Calculated properties

r2SCAN meta-GGA run on BFe2P (#4), spin polarisation off finished: volume = 9.2 Å³/atom
r2SCAN meta-GGA run on ZnTaN2 (P3m1) finished: volume = 12.4 Å³/atom
r2SCAN meta-GGA run on La-Cu-Ga-Al compound La2CuGaAl6 (#99) finished: volume = 20.1 Å³/atom
r2SCAN meta-GGA run on copper indium oxide (Cu3InO3) (#2) finished: volume = 12.3 Å³/atom
r2SCAN meta-GGA run on Zn3ZrO5 (Cmcm) finished: volume = 10.3 Å³/atom
r2SCAN meta-GGA run on Co-Sn compound Co4Sn (#87) finished: volume = 12.8 Å³/atom
r2SCAN+rVV10 run on AsCu3Te4 (#8) finished: volume = 24.6 Å³/atom
r2SCAN meta-GGA run on Pd5Si2F2 (P21) finished: volume = 15.8 Å³/atom
r2SCAN+rVV10 run on YMgCH (Pnma) finished: volume = 13.0 Å³/atom
r2SCAN+U run on lithium nickel cobalt oxide (Li2NiCoO4) (#15) finished: volume = 8.1 Å³/atom
DFT-LDA run on Cu-Bi compound CuBi (#14) finished: volume = 22.4 Å³/atom
r2SCAN+rVV10 run on platinum indium arsenide (Pt3InAs5) (#14) finished: volume = 18.7 Å³/atom
r2SCAN meta-GGA run on V-Mn-Al compound V11Mn8Al5 (#65) finished: volume = 13.8 Å³/atom
r2SCAN+rVV10 run on As2Se5Zr (#2) finished: volume = 27.2 Å³/atom
r2SCAN+rVV10 run on cobalt indium iridium sulfide (CoInIrS4) (#12) finished: volume = 17.8 Å³/atom
r2SCAN+rVV10 run on titanium arsenide (Ti5As2) (#12) finished: volume = 16.1 Å³/atom
r2SCAN meta-GGA run on indium silicide (In5Si2) (#164) finished: volume = 25.3 Å³/atom
r2SCAN meta-GGA run on Ni4Pd5 (I4/mmm) finished: volume = 13.2 Å³/atom
r2SCAN+U run on Mn2O6Si (#60) finished: volume = 8.6 Å³/atom
r2SCAN+U+rVV10 run on chromium tin oxide (CrSn2O6) (#31) finished: volume = 11.2 Å³/atom
r2SCAN+rVV10 run on vanadium tin arsenide (VSnAs2) (#194) finished: volume = 19.6 Å³/atom
r2SCAN meta-GGA run on Fe4LiNb2P4Sc (#51) finished: volume = 13.7 Å³/atom
r2SCAN meta-GGA run on zirconium germanide (ZrGe3) (#51) finished: volume = 19.1 Å³/atom
r2SCAN+rVV10 run on copper telluride (CuTe) (#194), spin polarisation off finished: volume = 25.6 Å³/atom; vs measured: CuTe (Pmmn): volume 22.45 Å³/atom (diffraction)
r2SCAN meta-GGA run on titanium tungsten carbide (TiWC2) (#194) finished: volume = 10.2 Å³/atom
r2SCAN+rVV10 run on niobium bismuth antimonide (NbBi2Sb) (#1) finished: volume = 28.9 Å³/atom
r2SCAN meta-GGA run on strontium lanthanum copper oxide (SrLa2CuO5) (#12) finished: volume = 15.0 Å³/atom
r2SCAN meta-GGA run on Hf2O3(CO3) (P321) finished: volume = 12.0 Å³/atom
r2SCAN meta-GGA run on yttrium gallium nitride (Y2GaN3) (#15) finished: volume = 13.6 Å³/atom
r2SCAN+rVV10 run on AgAs5Si3 (#13) finished: volume = 21.7 Å³/atom
r2SCAN+rVV10 run on La-Mn-Sn-Bi compound LaMn2SnBi2 (#129) finished: volume = 25.3 Å³/atom
r2SCAN meta-GGA run on Sc-Co-In compound ScCo2In (#225) finished: volume = 15.4 Å³/atom